First-principles data

## monoclinic WTi$_2$VO$_8$ (No. 12)
PW91 results
net spin moment: 0.22 Bohr magnetons per atom

## monoclinic WO$_3$ (No. 14)
GGA-PBEsol results
shortest W–neighbor distance in the first coordination shell: 1.790 Å
d$_{max}$ from W to its first coordination shell: 2.092 Å

## cubic LaAg$_2$In (No. 225), under biaxial strain of +2.25% in the (110) plane, other dimensions fixed
GGA-PBE results
mean distance to the closest neighbouring atom: 3.153 Å
shortest La–neighbor distance in the first coordination shell: 3.184 Å
d$_{max}$ from La to its first coordination shell: 3.189 Å

## tetragonal CsRbGe$_2$I$_6$ (No. 123)
PET-OMat-S+D3(BJ) (machine-learned potential) results
cell volume per atom: 41.1 A^3/atom

## trigonal Se (No. 152)
GGA-PBEsol results
C$_{13}$: 29.13 GPa
C$_{33}$: 103.9 GPa
C$_{44}$: 38.52 GPa
Poisson's ratio from the Hill-averaged bulk and shear moduli: 0.224
experiment: C13 = 25.2 GPa (trigonal, single crystal, 298 K), C33 = 74.1 GPa, C44 = 18.3 GPa (at room temperature, on a single crystal), Poisson's ratio = 0.27 (from measured elastic constants, ultrasonic)

## rhombohedral Li$_4$NiHg$_2$Sn (No. 160), +0.8% uniaxial deformation along [0001]
PET-OMat-S (machine-learned potential) results
total energy per atom referenced to zero strain: 0.225 meV/atom
σ (uniaxial, tension positive): 0.542 GPa

## orthorhombic PbTa$_2$O$_6$ (No. 62), +1.6% uniaxial deformation along [001]
GGA-PBEsol results
d$_{max}$ from Pb to its first coordination shell: 2.769 Å
mean ε$_{trans}$: -0.523 %

## ScNbGe2 (Pmn21)
PET-OMat-S (machine-learned potential) results
formation energy per atom: -0.56 eV atom⁻¹